| Compound | Space group | Case | Theory | Result | measured |
|---|---|---|---|---|---|
| WTaC | R3m | - | r2SCAN | resistivity ρ at 300 K 21.0 μΩ-cm | - |
| TiF₂ | Fm3̄m | - | WC | net spin moment 0.67 Bohr magnetons per atom | - |
| rock-salt TiC | Fm3̄m | +0.8% biaxial strain in the (110) plane | PET-OMAD-S (machine-learned potential) | E(ε) − E(0) 2.009 meV atom⁻¹; direction-averaged in-plane stress σ_ip (positive for tension) 4.030 GPa | - |
| Pt | Fm3̄m | at 6 GPa | LDA | mean density of states in a window of roughly ±0.2 eV centred on E_F 1.746 states/eV per atom; Fermi-surface average of v_F 4.475 10⁵ m/s; direction-averaged ω_p 9.093 eV; ρ × λ (directional average) 3.384 10⁻¹⁶ Ω m² | Pt (fcc, Fm-3m) at ambient pressure: plasma energy = 5.15 eV (optical) |
| Nb2GaC MAX phase | P63/mmc | - | r2SCAN | calculated VBM–CBM gap 0.00 eV | - |
| chalcopyrite ZnSnSb₂ | - | - | PET-OMAD-S (machine-learned potential) | bulk modulus B_0 44 GPa | bulk modulus = 52.6 GPa (polycrystal, from pulse-echo speeds of sound extrapolated to zero porosity) |
| rock-salt RbI | Fm-3m | - | LDA | Poisson's ratio ν_H in the Hill approximation 0.314; polycrystalline longitudinal sound velocity 2.425 km s⁻¹; polycrystalline shear wave velocity 1.263 km s⁻¹; elastic Debye temperature θ_D 118.5 K | Poisson's ratio = 0.303 (rock salt, 298 K, Hill average of measured single-crystal constants, ultrasonic pulse), longitudinal speed of sound = 2.24 km/s (B1, polycrystal), transverse speed of sound = 1.179 km/s (NaCl structure, polycrystal, derived from elastic constants and density, VRH average), Debye temperature = 115 K (calorimetric, fit at T near theta/2) |
| rock-salt SrSe | Fm-3m | -1.6% uniaxial strain along [110] | PBEsol | Poisson's ratio ν_H in the Hill approximation 0.239; polycrystalline longitudinal sound velocity 4.296 km s⁻¹; polycrystalline shear wave velocity 2.515 km s⁻¹; elastic Debye temperature θ_D 268.7 K | - |
| BP | Fm-3m | - | r2SCAN | ρ 3.438 g/cm3; average nearest-neighbor distance 2.161 Å; lattice parameter a 4.322 Å; minimum nearest-neighbour distance for B 2.161 Å | BP (cubic, F-43m): density = 2.97 g/cm³ |
| rock-salt MgO | - | +3% shear strain between [110] and [001] | PBE | E(ε) − E(0) 3.867 meV atom⁻¹; shear stress 4.302 GPa | - |
| LuNi2Sn | Fm-3m | on the lattice of LiNi2Sn | PBEsol | net spin moment 0.00 Bohr magnetons per atom | - |
| ScInN₂ | P4̄m2 | -2% biaxial strain in the (001) plane | PBEsol | polycrystalline shear wave velocity 2.749 km s⁻¹; elastic Debye temperature θ_D 378.1 K | - |
| rock-salt SrO | Fm3̄m | - | rigid-ion Morse (force field) | cell volume per atom 17.0 Å³ per atom | volume = 17.19 Å³/atom (298 K, diffraction) |
| AlB2-type VB2 | P6/mmm | - | PBEsol | ρ 5.233 g/cm3; average nearest-neighbor distance 1.908 Å; lattice parameter a 2.983 Å; c lattice constant 2.988 Å; V-site bond length averaged over the 12 nearest neighbours 2.280 Å | density = 5.1 g/cm³ (AlB2 type, X-ray density), a = 2.998 Å |
| rock-salt ZrN | - | - | LDA | mean density of states in a window of roughly ±0.4 eV centred on E_F 0.315 states/eV per atom | - |
| PbTiS₃ | P4mm | - | r2SCAN | cell volume per atom 24.5 Å³ per atom | - |